crystal, symmetry, case, lab value, theory, result
A15 W3Si, Pm-3n, (210) surface, -, DFT (r2SCAN), work function 4.60 eV
NiS (nickel(II) sulfide), P4_2/m, -, NiS (α): formation enthalpy -82 kJ/mol, DFT (r2SCAN), energy of formation -0.43 eV per atom
As2Bi17, C2/m, -, -, r2SCAN+rVV10, "resistivity times mean free path 35.0 10⁻¹⁶ Ω m²; resistivity times mean free path, along the best axis 27.9 10⁻¹⁶ Ω m²; resistivity times mean free path, along the worst axis 47.1 10⁻¹⁶ Ω m²; spin polarisation of the current, negative for the minority spin 0.00 %"
GeO6TiV, P4_2nm, -, -, r2SCAN+U, net moment 0.00 μB per atom
CoGeMg, P4/nmm, -, -, DFT-PBEsol, net moment 0.00 μB per atom
SbSe2Tl, P-1, -, "SbSe2Tl (monoclinic, P21): band gap 0.82 eV (single crystal)", hybrid DFT (HSE06), computed band gap 1.31 eV
RaGeO3, P212121, -, -, DD-r2SCANH with spin-orbit coupling, excess of the least direct gap over the band gap by DD-r2SCANH 0.02 eV
Al5CuW2, P-4m2, -, -, "r2SCAN, with independent particles", film's extinction coefficient k at 365 nm 2.82; film's refractive index n at 365 nm 4.12
MoSI, F-43m, "temperature: 900, bands: hse06, carriers: electrons, doping: 19", -, "AMSET without the carriers' screening of phonons (r2SCAN's bands fitted to HSE06's, with spin-orbit coupling)", mobility of electrons at 900 K by AMSET 41 cm²/(V s); mobility of electrons at 900 K by AMSET along the second-best axis 41 cm²/(V s); share of polar phonons in the pure crystal's scattering of electrons at 900 K 66 %; rate at which polar phonons scatter electrons in the pure crystal at 900 K 32.1 per ps; mobility with 10¹⁹ electrons per cm³ at 900 K by AMSET 27 cm²/(V s); conductivity with 10¹⁹ electrons per cm³ at 900 K by AMSET 43 S/cm
kesterite Cu2ZnGeS4, I-4, -, -, "Boltzmann transport at a constant relaxation time (r2SCAN's bands fitted to HSE06's, with spin-orbit coupling)", peak power factor with electrons at 600 K for 10 fs 14.3 μW/(cm K²); peak power factor with electrons at 600 K for 10 fs along the best axis 19.6 μW/(cm K²); peak power factor with holes at 600 K for 10 fs 45.9 μW/(cm K²); peak power factor with holes at 600 K for 10 fs along the best axis 47.0 μW/(cm K²); conductivity mass with 10²¹ electrons per cm³ at 600 K 0.77 mₑ; Seebeck coefficient with 10²¹ electrons per cm³ at 600 K from the bands alone -59 μV/K
BaBiNa, P-62m, -, -, phonons at Γ and the response to a field (r2SCAN+rVV10), "static permittivity, as AMSET was given it 16.9; polar phonon's effective energy 14 meV"
ZrMo2O8, P-31c, -, -, r2SCAN+rVV10, computed band gap 3.49 eV
Lu3NaO9Si2, P2_1/c, -, -, hybrid DFT (HSE06), computed band gap 5.71 eV
Ba3MoN3, P6_3/m, -, -, DFT (r2SCAN), computed band gap 0.00 eV
LaSTe2, I4_1/amd, -, -, r2SCAN+rVV10, "spin polarisation of the current, negative for the minority spin 0.00 %; root-mean-square Fermi velocity 16.93 10⁵ m/s; lowest plasma frequency of any direction 0.21 eV; resistivity times mean free path 19.8 10⁻¹⁶ Ω m²; resistivity times mean free path, along the best axis 13.2 10⁻¹⁶ Ω m²; highest plasma frequency of any direction 7.94 eV"
B4FeMn, Pmc2_1, -, -, DFT (r2SCAN), energy of formation -0.12 eV per atom
LiRu7N, Cmc21, -, -, DFT (r2SCAN), density 10.71 g/cm³; energy above competing phases 42 meV/atom; cohesive energy 5.67 eV/atom; states at Fermi level 0.62 per eV per atom
Cu2La2O4Se2Y, I4/mmm, -, -, DFT (r2SCAN), bulk modulus 61 GPa
As4Ga2MgSi, I-42m, (001)-oriented surface, -, r2SCAN+rVV10, surface energy 0.99 J/m²
BaCoN, Cmcm, -, -, DFT (r2SCAN), largest atomic moment 1.47 μB; magnetisation 0.00 T; lead of parallel spins over the best other order -7 meV per magnetic atom
FGeO4V, P2_1/m, -, -, r2SCAN+rVV10, energy of formation -2.27 eV per atom
F6GaIn, Fm-3m, -, -, DFT (r2SCAN), energy of formation -2.83 eV per atom
BeGeN2, P4_12_12, -, "BeGeN2 (Pmc21): band gap 4.9 eV (powder, diffuse reflectance)", hybrid DFT (HSE06), computed band gap 4.94 eV
Ga2GeP4Zn, I-4, -, -, DD-r2SCANH with spin-orbit coupling, excess of the least direct gap over the band gap by DD-r2SCANH 0.20 eV
AsCu4Se4Si, I-4, -, -, DFT-PBEsol, density 5.62 g/cm³; energy above competing phases 97 meV/atom; states at Fermi level 0.55 per eV per atom
Hg2GeS2, P-4m2, -, -, r2SCAN+rVV10, energy of formation -0.18 eV per atom
AsSc2Te, P6_3/mmc, (10-12)-oriented surface, -, r2SCAN+rVV10, work function 2.83 eV
CoMn4N5, I4/m, (310)-oriented surface, -, DFT (r2SCAN), surface energy 0.96 J/m²
As2CdHgP2, P4_1, (100)-oriented surface, -, DFT (r2SCAN), surface energy 0.56 J/m²
Cs4S2SeTe3, Pm, -, -, r2SCAN+rVV10, bulk modulus 15 GPa
Cs2I4O11, P2_1, -, -, hybrid DFT (HSE06), energy of formation -0.57 eV per atom
Co5Ir, P-62m, -, -, "r2SCAN+DMFT at 600 K with a fixed double counting, paramagnetic, with an assumed rate for phonons", resistivity at 600 K by DMFT 42 μΩ cm